DFT results

* Hg₃SeTe₂(010) surface in Imm2, 6.8 Å thick film: r2SCAN meta-GGA EA 4.21 eV
* Sr2Cu in Pnma, Ca substituting for Sr (site 1 of 2), 1 in 16: r²SCAN+SOC density of states N(E) averaged over approximately E_F ± 0.4 eV 0.811 states/eV per atom
* wolframite-type GaTaO4 in P2/c, Ir substituting for Ga, 12.5% Ir: HSE06 hybrid DFT computed largest gap near E_F 3.327 eV, computed energy gap between occupied and unoccupied states 3.327 eV [experimental value: undoped GaTaO4 (P2/c): band gap = 4.61 eV (powder, diffuse reflectance)]
* lanthanum zinc nitride La₃ZnN in R-3c, (11-20) facet, 3.5 Å thick film: r²SCAN+D3(BJ) density of states N(E) averaged over approximately E_F ± 0.2 eV 0.805 states/eV per atom
* Pb₂SSe in Cm, neutral V_S center (site 2 of 3), 36-site supercell, all Δμ = 0 relative to the elemental phases: r2SCAN meta-GGA E_form 2.51 eV
* Ta2N in P-31m: r2SCAN meta-GGA a-axis length 5.288 Å, lattice parameter c 4.936 Å [experimental value: a = 5.285, c = 4.919 Å]
* nickel arsenide Ni₅As in C2/m: PET-OMat-S (machine-learned potential) cell volume per atom 11.3 Å^3/atom
* barium mercury tin sulfide BaHgSnS₄ in Ama2, Ga_Sn center, site fraction 1/4: HSE06 hybrid DFT computed largest gap near E_F 2.747 eV, computed energy gap between occupied and unoccupied states 0.000 eV [experimental value: undoped BaHgSnS4 (Ama2): band gap = 2.77 eV (powder)]
* Ba₃GeO₅ in P-43m, Ca_Ba center, site fraction 1/12: r2SCAN meta-GGA substitutional energy -0.18 eV
* Ba3ScPb2O9 in P-3m1, neutral Ba vacancy (site 2 of 2), 30-atom cell: r2SCAN meta-GGA density of states N(E) averaged over approximately E_F ± 0.4 eV 0.852 states/eV per atom
* MnHgC₄N₄S₄ in I-4, As_S center, site fraction 1/8: mTASK total spin moment per cell 11 μB, largest atomic spin magnetic moment 4.573 μB
* La4Pd2Sn5 in C2/m: GGA-PBEsol Debye temperature from elastic constants 236.5 K
* calcium chromium boride CaCr₂B₆ in Immm, neutral Nᵢ center, 27-site supercell, all Δμ = 0 relative to the elemental phases: DFT-LDA (remark: doubtful: it includes the strain energy of another functional's geometry) E_form 1.58 eV
* Co₂AgSn₄ intermetallic in R-3m, (10-11) facet, 7.1 Å thick film: PET-OMat-S (machine-learned potential) surface energy per unit area 0.71 J/m²
* SrRuIrGa₂ intermetallic in I-4m2, neutral Ru_Ir center, 25-site supercell: HSE06 hybrid DFT density of states N(E) averaged over approximately E_F ± 0.4 eV 0.618 states/eV per atom
* KCuFCl₂(100) surface in I4/mcm, 3.5 Å thick film: HSE06 hybrid DFT (remark: doubtful) density of states N(E) averaged over approximately E_F ± 0.2 eV 0.219 states/eV per atom
* Y2TaNbO8 in P1, N substituting for O (site 3 of 8), 1 in 24: DD-PBE0 (remark: doubtful) computed largest gap near E_F 3.238 eV
* tin telluride Sn₅Te₆ in C2/m, Sb_Sn center (site 1 of 3), site fraction 1/15: HSE06 hybrid DFT (remark: doubtful: it includes the strain energy of another functional's geometry) substitutional energy 0.22 eV
* InGaBi2 in I-42d, (110) surface, 6.9 Å film: GGA-PBEsol surface energy per unit area 0.38 J/m²
* vanadium tantalum oxide VTaO₄ in C2/m, neutral v_Ta center, 36-site supercell: GGA-PBEsol (remark: doubtful: it relaxed to a cell whose proportions differ from the given one's by over 8%) total spin moment per cell 7 μB, largest atomic spin magnetic moment 1.259 μB
* cotunnite hafnium dioxide(010) surface in Pnma, 9.9 Å thick film: HSE06 hybrid DFT EA 3.07 eV [experimental value: HfO2 (phase not stated): electron affinity = 2.7 eV]
* NaCl-type gallium(II) telluride, Pb_Ga center, site fraction 1/27: HSE06 hybrid DFT substitutional energy 0.16 eV
* LaIn₃Bi₂ intermetallic in C2/c, (001) facet, 4.6 Å thick film: GGA-PBEsol computed band gap 0.00 eV
* La2NiGa10 in I4/mmm, (101) surface, 4.2 Å film: r2SCAN meta-GGA surface energy per unit area 1.01 J/m²
* Pd₈AuIn₂ intermetallic in C2/m, (001) facet, 18.1 Å thick film: r2SCAN meta-GGA density of states N(E) averaged over approximately E_F ± 0.2 eV 0.527 states/eV per atom
* Pb₂Sn₂SeTe₃(100) surface in C2/m, 21.8 Å thick film: optB86b-vdW IP 4.83 eV
* CdHg2Se2Te in Cmc21, (100) surface, 13.2 Å film: vdW-DF2 EA 5.07 eV
* Ba₃Au₈Sn₃ intermetallic in P-1, Al_Sn center (5-fold site), site fraction 1/6: r2SCAN meta-GGA a-axis length 4.675 Å, b-axis lattice constant 9.115 Å, lattice parameter c 9.534 Å, ⟨d⟩ from the doped site to its 5 NNs 2.632 Å, ΔV_atom/V_atom -1.003 %
* Mg3ZnO4 in C2/m, neutral Zn-on-Mg antisite (site 2 of 3), 32-atom cell, from the pure elements: SevenNet-0 (machine-learned potential) E_form 2.56 eV
* Mg₅Zn intermetallic in P-6m2, (11-20) facet, 7.8 Å thick film: HSE06 hybrid DFT density of states N(E) averaged over approximately E_F ± 0.2 eV 0.411 states/eV per atom
* In3Ga2P5 in C2: GGA-PBEsol B_0 72 GPa
* Ru₂FeAl intermetallic in R-3m, Cu_Fe center, site fraction 1/8: r2SCAN meta-GGA (remark: doubtful: it includes the strain energy of another functional's geometry) substitutional energy 1.15 eV